DFT results

crystal & symmetry & case & theory & remark & result & experiment \\
\hline
Rh₄RuHf₅ & - & (110) film, about 9 Å thick, with Co for the outermost Rh & HISS & - & work function Φ 4.12 eV & - \\
Sn4Ge3 & P1 & neutral Ge vacancy (site 1 of 6), 28-atom cell, Sn-rich & hybrid DFT (HSE06) & doubtful: it includes the strain energy of another functional's geometry & formation energy E_f 1.83 eV & - \\
InZnPtBa (112̄0) surface & R3m & 9.0 Å film & hybrid DFT (HSE06) & - & computed E_g 0.00 eV & - \\
Ba₅As₂ & C2/c & Ba-site Sr (Sr_Ba) (4-fold site), 5% Sr & DFT (PBEsol) & - & mean density of states in a window of roughly ±0.4 eV centred on E_F 0.966 states/eV per atom & - \\
Ga₂RhMg₃ & Immm & - & PET-MAD-S 1.6 (machine-learned potential) & doubtful: it relaxed to a cell whose proportions differ from the given one's by over 8% & K_0 67 GPa & - \\
Sn₄La₄Zn₃Mg & C2/m & - & r2SCAN+SOC & - & mean density of states in a window of roughly ±0.4 eV centred on E_F 0.481 states/eV per atom; ΔE_mix vs. I4/mmm MgLaSn and I4/mmm ZnLaSn 3.431 meV/atom & - \\
calcium pyrovanadate (Ca₂V₂O₇) & C2/m & - & HISS & - & computed minimum direct band gap 5.817 eV & Ca2V2O7 (P-1): band gap = 2.67 eV (powder, UV-visible absorption edge) \\
Co₃Si (010) surface & Cmcm & 3.7 Å film & DFT (r2SCAN) & doubtful: it includes the strain energy of another functional's geometry & surface formation energy 2.22 J m⁻² & - \\
MnTi₂Zr (110) surface & P4/mmm & 8.5 Å film & DFT (PBEsol) & - & work function Φ 4.18 eV & - \\
Mo₅W₃ & Im3̄m & Mo-site Fe (Fe_Mo) (next to 8 Mo), 1 in 20 & DFT (r2SCAN) & - & mean density of states in a window of roughly ±0.4 eV centred on E_F 0.522 states/eV per atom; DOS spin polarization near E_F 4.89 %; maximum local spin moment 3.048 μ_B & - \\
CrN & I4/mmm & - & M11 & - & computed largest energy gap near the Fermi level 6.405 eV; computed E_LUMO − E_HOMO 6.405 eV; maximum local spin moment 2.833 μ_B & CrN (phase not stated): ordered moment = 2.4 μB (for Cr, 77 K) \\
Rh₂YCa & P4/mmm & neutral Rh-site vacancy (V_Rh), 32-atom cell & r2SCAN+rVV10 & - & mean density of states in a window of roughly ±0.4 eV centred on E_F 0.400 states/eV per atom & - \\
HgMg₄SeTe₄ & I4̄ & - & DFT (r2SCAN) & - & CBM effective mass 0.20 m_0 & - \\
Sn₂Ag₄Au₃ (001) surface & C2/m & 16.7 Å film & DFT (PBEsol) & doubtful & mean density of states in a window of roughly ±0.2 eV centred on E_F 0.308 states/eV per atom & - \\
Zn₄Pd₂Pt₃ & P3̄m1 & - & hybrid DFT (HSE06) & doubtful: it includes the strain energy of another functional's geometry & formation enthalpy -0.64 eV atom⁻¹ & - \\
Mg8Au3Sn2 & Cmmm & - & DFT (r2SCAN) & - & formation enthalpy -0.37 eV atom⁻¹ & - \\
Co₂CaSiGe & I4mm & neutral N interstitial defect (Nᵢ), 25-atom cell, from the pure elements & mBEEF & doubtful: it includes the strain energy of another functional's geometry & formation energy E_f -0.28 eV & - \\
AlInAsSb & P4̄m2 & neutral Sb antisite on the Al site (Sb_Al), 32-atom cell & MS0 & doubtful & M_tot per cell 0.223 μ_B; maximum local spin moment 0.030 μ_B & - \\
GaNiCoHf & F4̄3m & Ga-site Al (Al_Ga), 1 in 8 & PET-OMat-S (machine-learned potential) & - & energy of substitution -0.37 eV & - \\
BaAs & P6̄2m & - & PET-OMat-S (machine-learned potential) & - & single-crystal elastic constant C44 18.30 GPa; maximum phonon frequency at Γ (simulation cell) 225.6 cm^-1; polycrystalline Poisson's ratio ν (Hill average) 0.284; longitudinal sound velocity v_l (polycrystalline) 3.293 km s⁻¹; transverse elastic wave velocity in the polycrystal 1.809 km s⁻¹; θ_D from elastic constants 180.1 K & - \\
In₃Au₆Sb₂ & P2₁/c & - & DFT (PBEsol) & - & unit-cell edge length a 6.351 Å; cell length b 7.508 Å; length of lattice vector c 9.853 Å; density ρ 12.51 g/cm3; average distance from each atom to its closest neighbor 2.751 Å; conventional unit cell angle β 90.43 degrees & - \\
PdEuGe₃ & I4mm & - & HISS & doubtful & mean density of states in a window of roughly ±0.2 eV centred on E_F 0.291 states/eV per atom; DOS spin polarization near E_F -3.25 % & - \\
BiFr₂F₆ & - & (10-11) film, about 8 Å thick (on the ordered crystal's own axes) & HISS & - & mean density of states in a window of roughly ±0.2 eV centred on E_F 0.564 states/eV per atom & - \\
FeBa₃Sb₂O₆ & P3̄m1 & - & hybrid DFT (HSE06) & not the ground state; doubtful: it includes the strain energy of another functional's geometry & formation enthalpy -1.90 eV atom⁻¹ & - \\